Calculated properties

Q: What does r2SCAN+D3(BJ) give for La₄AsPBr₄ (No. 12)?
A: The mean density of states in a window of roughly ±0.4 eV centred on EF is 0.328 states/eV per atom, the maximum zone-centre vibrational frequency of the computational cell is 270.4 cm-1 and the E_mix (ref. La₂PBr₂ and La₂AsBr₂, both P3̄m1) is 0.816 meV per atom.

Task: estimate the GGA-PBEsol result for the praseodymium copper boride PrCu₂B₂ (No. 69).
Answer: mean density of states in a window of roughly ±0.4 eV centred on EF 1.560 states/eV per atom, spin polarisation near the Fermi level 72.27 % and highest spin magnetic moment among all atomic sites 1.573 μ_B

Q: What does GGA-PBEsol give for the cadmium magnesium selenide CdMgSe₂ (No. 123) (in the CdMgS₂ lattice) (remark: without LO-TO splitting)?
A: The highest optical phonon frequency at Γ is 260 cm-1.

Task: estimate the PET-OMAD-S (machine-learned potential) result for GeS₂ (No. 43).
Answer: frequency of the lowest Γ-point optical mode (negative values denote imaginary frequencies) 39.48 cm-1

Task: estimate the r2SCAN meta-GGA result for SiTiN₂O (No. 107) (remark: doubtful).
Answer: effective mass of electrons 1.03 m₀

Q: What does r2SCAN meta-GGA give for the Sr-La-Pt-Zn compound SrLaPt₂Zn₂ (No. 164)?
A: The E_form is -0.87 eV atom⁻¹.

Task: estimate the r2SCAN meta-GGA result for Ba2AlTaO6 (Fm-3m) (+1% uniaxial strain along [001]) (remark: without LO-TO splitting).
Answer: highest optical phonon frequency at Γ 782 cm-1

Q: What does HSEsol give for the lead germanide Pb₃Ge₅ (No. 25)?
A: The theoretical band-gap energy is 0.00 eV.

Task: estimate the r2SCAN meta-GGA result for SnGeO₄ (No. 119).
Answer: frequency of the lowest Γ-point optical mode (negative values denote imaginary frequencies) 151.1 cm-1, lattice thermal conductivity at 300 K, averaged over x, y and z 14.25 W/m·K, lattice thermal conductivity perpendicular to the c axis at 300 K 15.22 W/m·K, c-axis phonon thermal conductivity κph at T = 300 K 12.32 W/m·K and average κL at 300 K (isotopically pure) 14.47 W/m·K

Task: estimate the GGA-PBEsol result for Sn₃GeO₈ (No. 115) (at 5 gigapascals).
Answer: average volume per atom 12.6 A^3/atom

Task: estimate the HSEsol result for corundum-type V₂O₃ (No. 167) (under biaxial strain of -2.4% in the (101̄0) plane).
Answer: average volume per atom 9.6 A^3/atom
In the lab, unstrained V2O3 (R-3c) shows a volume of 9.86 Å³/atom (diffraction).

Task: estimate the PET-MAD-S 1.6 (machine-learned potential) result for orthorhombic CsPbBr3 (Pnma) (+1.6% uniaxial strain along [010], other dimensions held).
Answer: energy difference ΔE with respect to the unstrained lattice 0.871 meV per atom and σ_uniaxial (tensile > 0) 0.448 GPa